formula & symmetry & case & functional & volume per atom [Å3/atom] & expt. \\
\hline
trigonal HfTiNbN3 & P-3m1 & - & DFT-PBEsol & 10.4 & - \\
zinc-blende GaP & - & - & PET-MAD-S 1.6 (machine-learned potential) & 20.2 & volume 20.24 Å³/atom (diffraction) \\
orthorhombic Zr3HfO8 & Pmm2 & uniaxial [001] strain of +1% & PET-MAD-S 1.6 (machine-learned potential) & 11.3 & - \\
monoclinic GeSb2S2Te2 & Cm & - & DFT-r2SCAN & 30.7 & - \\
L12 FePd3 & - & - & DFT-PBE & 14.7 & - \\
cinnabar HgTe & - & - & rev-vdW-DF2 & 32.2 & HgTe (F-43m): volume 33.50 Å³/atom (diffraction) \\
monoclinic InAlB2Sb4 & Cm & -3% (001) biaxial strain & PET-OMAD-S (machine-learned potential) & 23.4 & - \\
monoclinic InGaAl2Sb4 & Pm & - & PBE+D4 & 30.5 & - \\
rock-salt NaCl & - & under 4 GPa & DFT-PBE & 20.2 & NaCl (Fm-3m) at ambient pressure: volume 22.19 Å³/atom (diffraction) \\
tetragonal CdZnO2 & P-4m2 & - & DFT-PBE & 14.5 & - \\
Hf3Co3Ge2Si & P-6 & - & DFT-PBEsol & 14.4 & - \\
hcp Ag & P63/mmc & +1.5% biaxial strain in the (0001) plane & DFT-r2SCAN & 17.6 & unstrained Ag (P63/mmc): volume 17.81 Å³/atom (diffraction) \\
tetragonal ZrTaCu2 & P4mm & - & DFT-PBEsol & 15.7 & - \\
Ti4AlN3 & P63/mmc & -0.8% biaxial strain in the (0001) plane & DFT-PBEsol & 10.9 & unstrained Ti4AlN3 (P63/mmc): volume 11.33 Å³/atom (diffraction) \\
monoclinic Hf5C5O2 & C2/m & - & DFT-PBEsol & 11.8 & - \\
TiAl3-type TaGa3 & - & - & DFT-PBEsol & 15.4 & volume 16.05 Å³/atom (diffraction) \\